First-principles data

* MnTi3Hf2 (space group R-3m): HSE06 calculated energy gap 0.00 eV
* Zn3HgMg2Te6 (space group P3m1): PBEsol elastic modulus C13 27.83 GPa, elastic modulus C33 77.65 GPa, elastic modulus C44 13.26 GPa, Poisson's ratio (Voigt–Reuss–Hill average) 0.331, polycrystalline longitudinal sound velocity 3.444 km/s, polycrystalline shear wave velocity 1.730 km/s
* ordered Hf0.5Ti0.5S3 (space group Pm): PET-OMat-S+D3(BJ) (machine-learned potential) volume per atom 18.8 Å³ per atom
* V2ZnO6 (space group Amm2): r2SCAN lowest Γ-point phonon frequency excluding acoustic modes (imaginary reported as negative) 47.05 cm⁻¹, average high-frequency dielectric constant 3.796, long-wavelength index of refraction (isotropic average) 1.948
* TlAuBa2O4 (space group P4/mmm): LDA electronic density of states near the Fermi level (within about 0.2 eV) 0.044 states/eV per atom
* TiCs2F4Cl2 (space group C2/m): PBEsol a-axis lattice constant 11.25 Å, lattice parameter b 6.852 Å, unit cell dimension c 7.154 Å, density 3.216 g/cc, mean nearest-neighbour distance 2.247 Å, β angle of the conventional unit cell 120.4 degrees
* K2Fr2OBr2 (space group I4/mmm): PBEsol (remark: without LO-TO splitting) maximum zone-center phonon frequency (no LO-TO splitting) 243 cm⁻¹
* L12 PtPd3 (space group Pm-3m): PBEsol volume per atom 14.6 Å³ per atom
* BiMgPbH (space group P4/nmm): r2SCAN formation energy 0.06 eV/atom
* ZnSe, at p = 2 GPa: HSE06 volume per atom 22.5 Å³ per atom [measured: ZnSe (F-43m) at ambient pressure: volume 22.55 Å³/atom (diffraction)]
* CsZnP (space group P63/mmc): TASK hole eff. mass (directional harmonic avg.) 0.270 m_0
* Ga4AlBN6 (space group R3): HSE06 volume per atom 10.1 Å³ per atom
* LaCN2I (space group P21/m): r2SCAN (remark: without LO-TO splitting) maximum zone-center phonon frequency (no LO-TO splitting) 2017 cm⁻¹
* MoMgO4 (space group P21/c): HISS (remark: without LO-TO splitting) maximum zone-center phonon frequency (no LO-TO splitting) 1072 cm⁻¹
* Ga3InSb2As2 (space group Pmm2): LDA calculated energy gap 0.00 eV
* macedonite (TiPbO3): G0W0+BSE binding energy of the lowest zero-momentum exciton 0.339 eV, real part of the complex refractive index at 589 nm with excitonic effects 2.424 [measured: refractive index 2.668 (ceramic, at 633 nm, 300 K, ellipsometry)]
* InAg3Zr4 (space group P4/mmm): PBEsol volume per atom 19.5 Å³ per atom
* TiNbRu3Al (space group Amm2): optB88-vdW volume per atom 14.7 Å³ per atom
* ThCa2S4 (space group Cmmm), -4.5% [001] uniaxial strain: r2SCAN+D3(BJ)-ATM (remark: without LO-TO splitting) maximum zone-center phonon frequency (no LO-TO splitting) 294 cm⁻¹
* InLaS2 (space group P63/mmc): PBEsol effective mass of electrons 0.66 m_0
* Li2HfF6 (space group P-31m): PET-MAD-S 1.6+D3(BJ) (machine-learned potential) volume per atom 10.7 Å³ per atom [measured: volume 11.06 Å³/atom (293 K, diffraction)]
* Ti3N4 (space group R-3m): SCAN0 calculated direct gap E_g,dir 1.477 eV
* HfNb2TaC4 (space group P2/m): PET-OMat-S (machine-learned potential) shear modulus (VRH average) 174.3 GPa, polycrystalline Young's modulus (Hill) 432.4 GPa, Poisson's ratio (Voigt–Reuss–Hill average) 0.240, polycrystalline longitudinal sound velocity 6.934 km/s, polycrystalline shear wave velocity 4.055 km/s, Debye characteristic temperature from elastic data 591.1 K
* SnHf2 (space group I4/mcm): PBEsol lowest Γ-point phonon frequency excluding acoustic modes (imaginary reported as negative) 34.49 cm⁻¹, phonon-limited basal-plane resistivity at room temperature 53.04 uOhm cm, 300 K lattice-scattering resistivity along c 27.41 uOhm cm, electron-phonon coupling parameter 0.479, conduction-electron mean free path at room temperature 6.819 nm